First-principles data

Within GGA-PBEsol, HfN4Ti3 (C2/m) (under biaxial strain of -2.4% in the (100) plane) is found to have a cell length a of 10.22 angstrom, a b of 2.967 angstrom, a lattice parameter c of 10.26 angstrom, a density ρ of 8.192 g/cm³, a mean NN distance of 2.081 angstrom and a shortest Hf–neighbor distance in the first coordination shell of 2.141 angstrom. Hf2S4Se2Zr (P3m1) (under biaxial strain of -0.5% in the (0001) plane) was studied in PBE+D3(BJ), where its cell length a equals 3.633 angstrom, its lattice parameter c equals 17.58 angstrom, its density ρ equals 6.068 g/cm³, its mean NN distance equals 2.570 angstrom, its shortest Hf–neighbor distance in the first coordination shell equals 2.533 angstrom and its longest center-to-vertex distance in the Hf coordination polyhedron equals 2.667 angstrom. Hg2STe (R3m) ([11-20] axis strained uniaxially by +1.5%) was studied in DFT-LDA, where its cell length a equals 4.319 angstrom, its lattice parameter c equals 21.24 angstrom, its density ρ equals 8.051 g/cm³, its mean NN distance equals 2.585 angstrom, its shortest Hg–neighbor distance in the first coordination shell equals 2.505 angstrom and its longest center-to-vertex distance in the Hg coordination polyhedron equals 2.777 angstrom. Within GGA-PBEsol, Fe2CoPd (P4/mmm) is found to have a cell length a of 2.702 angstrom, a lattice parameter c of 6.689 angstrom, a density ρ of 9.422 g/cm³, a mean NN distance of 2.486 angstrom, a shortest Co–neighbor distance in the first coordination shell of 2.431 angstrom and a longest center-to-vertex distance in the Co coordination polyhedron of 2.702 angstrom. Within GGA-PBEsol, SrZrCo4Ge4 (C2/m) (+0.75% biaxial strain in the (010) plane) is found to have a cell length a of 10.90 angstrom, a b of 3.874 angstrom, a lattice parameter c of 7.848 angstrom, a density ρ of 7.561 g/cm³, a mean NN distance of 2.431 angstrom and a shortest Ge–neighbor distance in the first coordination shell of 2.269 angstrom. N2TaTi (P4/mmm) (under biaxial strain of +1.6% in the (001) plane) was studied in DFT-LDA, where its cell length a equals 3.077 angstrom, its lattice parameter c equals 4.247 angstrom, its density ρ equals 10.61 g/cm³, its mean NN distance equals 2.124 angstrom, its shortest N–neighbor distance in the first coordination shell equals 2.124 angstrom and its longest center-to-vertex distance in the N coordination polyhedron equals 2.175 angstrom. CdLuV (Fmm2) was studied in GGA-PBEsol, where its cell length a equals 4.859 angstrom, its b equals 4.875 angstrom, its lattice parameter c equals 10.31 angstrom, its density ρ equals 9.201 g/cm³ and its mean NN distance equals 2.890 angstrom. Within GGA-PBE, hexagonal tungsten trioxide (P6/mmm) (external pressure of 10 GPa) is found to have a cell length a of 7.317 angstrom, a lattice parameter c of 3.781 angstrom, a density ρ of 6.588 g/cm³, a mean NN distance of 1.892 angstrom, a shortest W–neighbor distance in the first coordination shell of 1.890 angstrom and a longest center-to-vertex distance in the W coordination polyhedron of 1.894 angstrom. In experiments on WO3 (P21/c) at ambient pressure, the density is 7.16 g/cm³ (crystalline, approximate). In experiments on WO3 (P6/mmm) at ambient pressure, a = 7.298, c = 3.899 Å (diffraction). Within r2SCAN meta-GGA, InPd2Sr2 (C2/c) (under biaxial strain of +4.5% in the (100) plane) is found to have a cell length a of 10.10 angstrom, a b of 6.328 angstrom, a lattice parameter c of 8.742 angstrom, a density ρ of 6.184 g/cm³, a mean NN distance of 2.942 angstrom and a shortest In–neighbor distance in the first coordination shell of 2.805 angstrom. As measured, InPd2Sr2 (C2/c) has a = 10.487, b = 6.035, c = 8.306 Å (Crystal structure determination, on the paper's own axes). Within GGA-PBEsol, AuCu2Ni6Sn3 (Immm) (under biaxial strain of +2% in the (100) plane) is found to have a cell length a of 3.937 angstrom, a b of 6.706 angstrom, a lattice parameter c of 12.33 angstrom, a density ρ of 10.54 g/cm³, a mean NN distance of 2.559 angstrom and a shortest Cu–neighbor distance in the first coordination shell of 2.556 angstrom. Within GGA-PBEsol, CuAu-type As2GaIn ([110] axis strained uniaxially by +3%) is found to have a cell length a of 4.188 angstrom, a lattice parameter c of 5.845 angstrom, a density ρ of 5.421 g/cm³, a mean NN distance of 2.522 angstrom, a shortest Ga–neighbor distance in the first coordination shell of 2.489 angstrom and a longest center-to-vertex distance in the Ga coordination polyhedron of 2.489 angstrom. Within GGA-PBEsol, CdGa2GeN4 (I-4) (-0.75% biaxial strain in the (001) plane) is found to have a cell length a of 4.557 angstrom, a lattice parameter c of 9.317 angstrom, a density ρ of 6.532 g/cm³, a mean NN distance of 1.939 angstrom, a shortest Ge–neighbor distance in the first coordination shell of 1.882 angstrom and a longest center-to-vertex distance in the Ge coordination polyhedron of 1.882 angstrom. Within PBE+D3(BJ), NbS3SeW (P3m1) (under biaxial strain of +1% in the (0001) plane) is found to have a cell length a of 3.282 angstrom, a lattice parameter c of 12.16 angstrom, a density ρ of 6.617 g/cm³, a mean NN distance of 2.462 angstrom, a shortest S–neighbor distance in the first coordination shell of 2.435 angstrom and a longest center-to-vertex distance in the S coordination polyhedron of 2.444 angstrom. CrCuIN (R3m) (external pressure of 4 GPa) was studied in rev-vdW-DF2 (remark: not the ground state), where its cell length a equals 3.388 angstrom, its lattice parameter c equals 19.80 angstrom, its density ρ equals 6.490 g/cm³, its mean NN distance equals 2.106 angstrom, its shortest Cu–neighbor distance in the first coordination shell equals 1.894 angstrom and its longest center-to-vertex distance in the Cu coordination polyhedron equals 1.894 angstrom. magnesium oxide (P42/mnm) ([001] axis strained uniaxially by -2%) was studied in GGA-PBEsol, where its cell length a equals 5.552 angstrom, its lattice parameter c equals 3.209 angstrom, its density ρ equals 2.706 g/cm³, its mean NN distance equals 1.948 angstrom, its shortest Mg–neighbor distance in the first coordination shell equals 1.948 angstrom and its longest center-to-vertex distance in the Mg coordination polyhedron equals 1.996 angstrom. In the lab, unstrained MgO (Fm-3m) shows a density of 3.58 g/cm³ (Irtran 5). Within GGA-PBE, O3PbRb2 (Cmc21) (under biaxial strain of -1% in the (001) plane) is found to have a cell length a of 11.04 angstrom, a b of 7.392 angstrom, a lattice parameter c of 6.167 angstrom, a density ρ of 5.622 g/cm³, a mean NN distance of 2.360 angstrom and a shortest O–neighbor distance in the first coordination shell of 2.050 angstrom. Experiment gives O3PbRb2 (Cmc21) a = 10.84, b = 7.49, c = 6.01 Å (on the paper's own axes). Experiment gives unstrained O3PbRb2 (Pnma) a density of 5.69 g/cm³ (directly measured, not X-ray density). Within DFT-LDA, Ba2F2GaO4Sc (I4/mmm) (under biaxial strain of +1% in the (110) plane) is found to have a cell length a of 5.644 angstrom, a lattice parameter c of 8.300 angstrom, a density ρ of 6.173 g/cm³, a mean NN distance of 2.148 angstrom, a shortest F–neighbor distance in the first coordination shell of 2.062 angstrom and a longest center-to-vertex distance in the F coordination polyhedron of 2.089 angstrom. Within PBE+U, GdNdPb9 (Pmmn) is found to have a cell length a of 4.913 angstrom, a b of 10.72 angstrom and a lattice parameter c of 13.71 angstrom. Within GGA-PBEsol, N6NbTa3V2 (P321) (under biaxial strain of +0.8% in the (0001) plane) is found to have a cell length a of 5.142 angstrom, a lattice parameter c of 5.594 angstrom, a density ρ of 10.65 g/cm³, a mean NN distance of 2.056 angstrom, a shortest V–neighbor distance in the first coordination shell of 2.104 angstrom and a longest center-to-vertex distance in the V coordination polyhedron of 2.115 angstrom. Al2BaO6Zr (I-42m) was studied in GGA-PBEsol, where its cell length a equals 5.310 angstrom, its lattice parameter c equals 7.612 angstrom, its density ρ equals 5.858 g/cm³ and its mean NN distance equals 2.019 angstrom. Within GGA-PBE, G-phase Al16Co7Ti6 is found to have a cell length a of 11.77 angstrom. AlAsGa3P3 (Cm) (under biaxial strain of +3% in the (001) plane) was studied in GGA-PBE, where its cell length a equals 13.44 angstrom, its b equals 4.053 angstrom, its lattice parameter c equals 6.706 angstrom, its density ρ equals 3.748 g/cm³, its mean NN distance equals 2.416 angstrom and its shortest P–neighbor distance in the first coordination shell equals 2.384 angstrom. A two-dimensional (2D) nanosheet of Se4SnTi was studied in GGA-PBEsol, where its cell length a equals 3.578 angstrom, its b equals 6.519 angstrom, its mean NN distance equals 2.582 angstrom and its thickness d from the bottommost to the topmost atom equals 3.151 angstrom. Ge3Ni2Pt2Si (Pm) was studied in GGA-PBEsol, where its cell length a equals 5.381 angstrom, its b equals 3.565 angstrom, its lattice parameter c equals 5.984 angstrom, its density ρ equals 10.90 g/cm³, its mean NN distance equals 2.373 angstrom and its conventional unit-cell parameter β equals 90.14 degrees.